DFT results

cesium tetrachlorochromate(II) [Cmce] by r²SCAN → mean atomic volume 32.2 Å3/atom
LaNiO3 [R-3c] by r²SCAN → mean atomic volume 11.3 Å3/atom; vs experiment: volume = 11.25 Å³/atom (diffraction)
iron borate [P6322] by r²SCAN → mean atomic volume 9.1 Å3/atom; vs experiment: FeBO3 (R-3c): volume = 8.95 Å³/atom (diffraction)
Y12Co7 [Im-3] by r²SCAN → mean atomic volume 23.9 Å3/atom
K2PbS3 [Cc], no spin by r²SCAN+rVV10 → mean atomic volume 30.0 Å3/atom
Ba2PdH4 [Pnma] by r²SCANh → mean atomic volume 16.9 Å3/atom
lithium pertechnetate [Cmcm] by PBE → mean atomic volume 14.4 Å3/atom
barium chromium molybdenum fluoride (Ba2CrMoF6) [I4/mmm] by PBE → mean atomic volume 19.1 Å3/atom
ilmenite-type sodium niobate [R-3] by r²SCAN+rVV10 → mean atomic volume 12.6 Å3/atom; vs experiment: volume = 12.83 Å³/atom (diffraction)
RbGeIO6 [P312] by r²SCAN+rVV10 → mean atomic volume 15.4 Å3/atom
vanadium monoxide [P3m1] by r²SCAN+U → mean atomic volume 10.3 Å3/atom; vs experiment: VO (Fm-3m): volume = 8.57 Å³/atom (diffraction)
vanadium oxydifluoride [Fdd2] by PBE → mean atomic volume 17.2 Å3/atom
intermetallic Yb5Pt3 [P63/mcm] by r²SCAN → mean atomic volume 23.6 Å3/atom
lutetium aluminum oxide (Lu17Al15O48) [R-3] by HSE06 → mean atomic volume 11.5 Å3/atom
nickel uranium oxide (Ni5U2O12) [R-3] by r²SCAN+rVV10 → mean atomic volume 10.8 Å3/atom
lithium chromium iodide (Li5CrI8) [Cmmm] by r²SCAN+rVV10 → mean atomic volume 29.1 Å3/atom
rubidium bromate [R3m] by r²SCAN → mean atomic volume 18.0 Å3/atom
LiCuMnSe2 [P3m1] by r²SCAN → mean atomic volume 19.0 Å3/atom
Ca2FeO3Br [P4/nmm] by r²SCAN+rVV10 → mean atomic volume 15.3 Å3/atom
NbSeI [F-43m] by optB86b-vdW → mean atomic volume 26.2 Å3/atom; vs experiment: volume = 26.11 Å³/atom (diffraction)
cadmium indium aluminum telluride (CdInAlTe4) [I-4] by r²SCAN → mean atomic volume 34.4 Å3/atom
silver cobalt chloride (AgCoCl4) [P-1] by r²SCAN+rVV10 → mean atomic volume 20.2 Å3/atom
Cd2Mn3O8 [C2/m] by PBE+U → mean atomic volume 11.8 Å3/atom; vs experiment: volume = 11.22 Å³/atom (diffraction)
sodium manganese oxide (NaMn4O8) [C2/m] by r²SCAN → mean atomic volume 12.4 Å3/atom
V2AlB6 [P6/mmm] by PBE → mean atomic volume 8.0 Å3/atom
Bi2O(SO4)2 [C2] by PBE → mean atomic volume 17.0 Å3/atom; vs experiment: Bi2O(SO4)2 (P-1): volume = 13.49 Å³/atom (diffraction)
intermetallic TaNiBe [Cmcm] by r²SCAN → mean atomic volume 12.0 Å3/atom
KCuSb2Se4 [Cmcm] by r²SCAN+rVV10 → mean atomic volume 25.8 Å3/atom
WNBr3 [P-421m] by r²SCAN+rVV10 → mean atomic volume 25.5 Å3/atom
MgBeH4 [I-4] by r²SCANh → mean atomic volume 11.1 Å3/atom
thallium beryllium bromide (Tl3Be2Br11) [C2] by r²SCAN+rVV10 → mean atomic volume 30.5 Å3/atom
manganese aluminum boride (MnAlB4) [P6/mmm] by r²SCAN → mean atomic volume 8.4 Å3/atom